Computed values

rigid-ion Morse (force field) gives Si<sub>2</sub>GeO<sub>6</sub> (C222, no. 21) (under uniaxial strain of +1% in the [100] direction) an E<sub>strain</sub> of 0.551 meV atom⁻¹ and a uniaxial stress (tension positive) of 1.190 GPa.
LDA predicts that NbBiCl (R3m) (remark: doubtful) has a near-Fermi-level density of states (DOS, window half-width ≈ 0.2 eV) of 0.502 states/eV per atom.
PBE gives Ni<sub>6</sub>MnS<sub>8</sub> (Fm-3m, no. 225) a formation enthalpy of -0.29 eV per atom.
SevenNet-0 (machine-learned potential) gives Ag<sub>3</sub>Zn<sub>3</sub>CdSn (Pmm2, no. 25) a Hill-averaged shear modulus G<sub>H</sub> of 8.49 GPa, a polycrystalline Young's modulus (Hill) of 24.38 GPa, a Poisson's ratio from the Hill-averaged bulk and shear moduli of 0.435, a longitudinal wave velocity of the polycrystalline aggregate of 3.017 km/s, a polycrystalline transverse sound velocity of 1.021 km/s and a Debye temperature from elastic wave velocities of 129.3 K.
LDA gives PVO<sub>4</sub> (Cmmm, no. 65) (remark: not the ground state) an average volume per atom of 8.4 Å^3/atom. Measurements on PVO4 (Cmcm) find a volume of 10.65 Å³/atom (diffraction).
PBEsol predicts that 8H-silicon carbide (P6<sub>3</sub>mc, no. 186) (+1% (0001) biaxial strain) has a total (electronic + ionic) dielectric constant of 10.7. In the lab, unstrained SiC (4H, P63mc) shows a static permittivity of 9.7 (300 K).
HSE03 predicts that rhombohedral BiFeO3 (R3c) (+2% uniaxial strain along [0001]) (remark: not the ground state) has a theoretical band gap of 2.52 eV.
PBEsol gives anatase titanium dioxide (I4<sub>1</sub>/amd, no. 141) (-1% (001) biaxial strain) an E<sub>strain</sub> of 2.048 meV atom⁻¹ and a direction-averaged in-plane stress σ<sub>ip</sub> (positive for tension) of -2.747 GPa.